DFT results

[TM] B2 GaRu (Pm-3m), -0.75% isotropic strain within the (001) plane: cell volume per atom = 13.4 Å3/atom; vs measured: unstrained GaRu (Pm-3m): volume = 13.64 Å³/atom (diffraction)
[r²SCAN+SOC] HfTi4SiN2 (P-6m2): cell volume per atom = 13.5 Å3/atom
[r²SCAN+rVV10] ZrS2 (P63mc): cell volume per atom = 23.1 Å3/atom
[v2-sregTM] Sn2CrO6 (P42/mnm), -2.4% axial strain in the [110] direction: strong-absorption onset (α = 10 μm⁻¹) = 1.712 eV, reflectance (589 nm) = 17.98 %, index of refraction at 589 nm = 2.320, extinction coefficient at 589 nm = 0.541, index of refraction at 193 nm = 1.883, extinction coefficient at 193 nm = 1.222
[rev-vdW-DF2] SO3 (P-421c), pressurized to 1 GPa: theoretical minimum direct band gap = 5.157 eV
[HSE06 hybrid DFT] NdLuO2 (R-3m): maximum site-projected spin moment = 3.039 μ_B
[SevenNet-l3i5+D3(BJ) (machine-learned potential)] In4GaP5 (I-4): E_form = -0.22 eV per atom
[DFT (PBEsol)] NpI3 (P63/m) (remark: not the ground state): elastic modulus C33 = 39.08 GPa, elastic modulus C44 = 26.58 GPa, Hill-averaged Poisson ratio = 0.280, longitudinal sound velocity vl (polycrystalline) = 2.540 km/s, speed of sound (shear waves, polycrystal) = 1.405 km/s, Debye temperature from elastic wave velocities = 141.5 K
[RPA@r²SCAN] IrSb2 (Fm-3m): E_form = -0.18 eV per atom
[vdW-DF2] CoCu2Sc (P4/mmm), using the ScIr2Co cell parameters: average DOS within approximately ±0.2 eV of the Fermi level = 0.439 states/eV per atom, average vF = 3.458 10⁵ m/s, maximum site-projected spin moment = 0.000 μ_B
[DFT (PBEsol)] MgSc4Al5 (P4/mmm), +3% biaxial strain in the (001) plane, other dimensions held: average DOS within approximately ±0.2 eV of the Fermi level = 0.600 states/eV per atom, strain energy = 16.32 meV atom⁻¹, average in-plane stress (σxx + σyy)/2 (tensile > 0) = 4.350 GPa
[AK13] CrCoCu2O4 (P-3m1), ↑↑ spin arrangement: maximum site-projected spin moment = 2.946 μ_B
[SevenNet-0 (machine-learned potential)] InScY6N8 (C2/m), +1% isotropic strain within the (001) plane: strain energy = 2.634 meV atom⁻¹, average in-plane stress (σxx + σyy)/2 (tensile > 0) = 2.934 GPa
[PBEsol+D3(BJ)] InHgPTe (R3m): theoretical band-gap energy = 0.00 eV
[PET-OMat-S (machine-learned potential)] Ca8Pd (Fm-3m): longitudinal sound velocity vl (polycrystalline) = 3.891 km/s, speed of sound (shear waves, polycrystal) = 2.088 km/s, Debye temperature from elastic wave velocities = 204.0 K
[HSE06 hybrid DFT] PbMg7S6Se2 (P3m1): cell volume per atom = 24.9 Å3/atom
[r2SCAN meta-GGA] AgCd2GaS4 (Pmn21), -3.6% uniaxial strain along [001], other dimensions held: conduction-band effective mass = 0.17 m0
[AM05] AlCsS2 (C2/c): cell volume per atom = 31.8 Å3/atom
[r²SCAN+rVV10] Sn4Cu2NbZr (Cm), pressurized to 16 GPa: average DOS within approximately ±0.4 eV of the Fermi level = 0.277 states/eV per atom
[DFT (PBEsol)] Mg2Cd2SSe3 (P3m1): lowest ω_opt(Γ) (< 0 if imaginary) = 30.97 cm⁻¹
[HSE06 hybrid DFT] Ga2NbTiAs2 (P4mm), using the TiNbSi2As2 cell parameters: incompressibility = 172 GPa
[PET-OMAD-S (machine-learned potential)] Ga2Al3BAs6 (Cm): E_form = -0.23 eV per atom
[r²SCAN+D4] GaBN2 (P-6m2): theoretical band-gap energy = 1.65 eV
[r2SCAN meta-GGA] Na2BaSiS3Se (P1): E_form = -1.51 eV per atom